{"compound": "SrSi6N8", "space_group": "Imm2, No. 44", "method": "PBE", "volume [Å³/atom]": 12.0, "observed": "volume 11.64 Å³/atom (diffraction)"}
{"compound": "La3Mn2Ga3O12", "space_group": "R3, No. 146", "method": "r²SCAN", "volume [Å³/atom]": 11.3}
{"compound": "PdPb5Bi4", "space_group": "I4/m, No. 87", "method": "PBE", "volume [Å³/atom]": 31.6}
{"compound": "Cs2PbBrF5", "space_group": "I4mm, No. 107", "method": "r2SCAN+rVV10", "volume [Å³/atom]": 22.7}
{"compound": "YSb3F12", "space_group": "Cm, No. 8", "method": "r2SCAN+D3", "volume [Å³/atom]": 14.8}
{"compound": "GdCu4Ag", "space_group": "F-43m", "method": "r²SCAN", "volume [Å³/atom]": 15.0}
{"compound": "LuPaIr2", "space_group": "Cm, No. 8", "method": "r²SCAN", "volume [Å³/atom]": 20.4}
{"compound": "Cu2ZnTiSe4", "space_group": "I-4", "method": "r2SCAN+rVV10", "volume [Å³/atom]": 21.7}
{"compound": "HfTa5SnSb", "space_group": "Pmm2, No. 25", "method": "r²SCAN", "volume [Å³/atom]": 18.9}
{"compound": "MgFeOF3", "space_group": "Cc, No. 9", "method": "r2SCAN+U", "volume [Å³/atom]": 11.1}
{"compound": "ScMgGa", "space_group": "F-43m, No. 216", "method": "r²SCAN", "volume [Å³/atom]": 22.3}
{"compound": "Cs2AuTaSe4", "space_group": "Fddd, No. 70", "method": "PBE", "volume [Å³/atom]": 36.6}
{"compound": "GaSCl", "space_group": "P-421m, No. 113", "method": "PBE", "volume [Å³/atom]": 30.0}
{"compound": "Sr3NiCoO5", "space_group": "C2/c, No. 15", "method": "r2SCAN+U", "volume [Å³/atom]": 13.9}
{"compound": "BaMgH4", "space_group": "Cmcm, No. 63", "method": "r²SCAN", "volume [Å³/atom]": 13.5}
{"compound": "UO2", "space_group": "Immm, No. 71", "method": "r²SCAN", "volume [Å³/atom]": 13.6, "observed": "UO2 (Fm-3m): volume 13.63 Å³/atom (diffraction)"}
{"compound": "CsAuHg", "space_group": "Pnma", "method": "r²SCAN", "volume [Å³/atom]": 32.8}
{"compound": "MnCoSn", "space_group": "Cmcm, No. 63", "method": "r²SCAN", "volume [Å³/atom]": 15.4}
{"compound": "Th2W2Fe15", "space_group": "R-3m, No. 166", "method": "r²SCAN", "volume [Å³/atom]": 14.4}
{"compound": "Ti4Be3Si3", "space_group": "P21/m, No. 11", "method": "r²SCAN", "volume [Å³/atom]": 13.1}
{"compound": "Sr2NBr", "space_group": "R-3m, No. 166", "method": "PBE", "volume [Å³/atom]": 25.0, "observed": "volume 24.37 Å³/atom (diffraction)"}
{"compound": "Ba2MnWO6", "space_group": "R-3m, No. 166", "method": "r²SCAN", "volume [Å³/atom]": 14.4}
{"compound": "K2NaAuO2", "space_group": "Ibam", "method": "r²SCAN", "volume [Å³/atom]": 18.2}
{"compound": "TlTh2Te6", "space_group": "Immm, No. 71", "method": "r2SCAN+rVV10", "volume [Å³/atom]": 35.5}
{"compound": "Li2BeF4", "space_group": "Cmcm, No. 63", "method": "r²SCAN", "volume [Å³/atom]": 9.4, "observed": "Li2BeF4 (R-3): volume 10.82 Å³/atom (diffraction)"}
{"compound": "K2AuP", "space_group": "Cmcm, No. 63", "method": "r2SCAN+rVV10", "volume [Å³/atom]": 27.2, "observed": "volume 27.90 Å³/atom (diffraction)"}
{"compound": "BaPtSc2S6", "space_group": "P-1", "method": "r2SCAN+rVV10", "volume [Å³/atom]": 25.4}
{"compound": "KBaNbO4", "space_group": "P-3m1, No. 164", "system": "ISPIN = 1", "method": "r²SCAN", "volume [Å³/atom]": 19.4}
{"compound": "LaNi8", "space_group": "R3m, No. 160", "method": "r²SCAN", "volume [Å³/atom]": 13.3}
{"compound": "Sc3MgNi2B4", "space_group": "Pmmm", "method": "PBE", "volume [Å³/atom]": 12.2}
{"compound": "LiZrPdGa", "space_group": "F-43m", "method": "HSE06", "volume [Å³/atom]": 15.6}
{"compound": "TiPd", "space_group": "Cmcm, No. 63", "method": "r²SCAN", "volume [Å³/atom]": 15.8, "observed": "TiPd (Pm-3m): volume 16.08 Å³/atom (diffraction)"}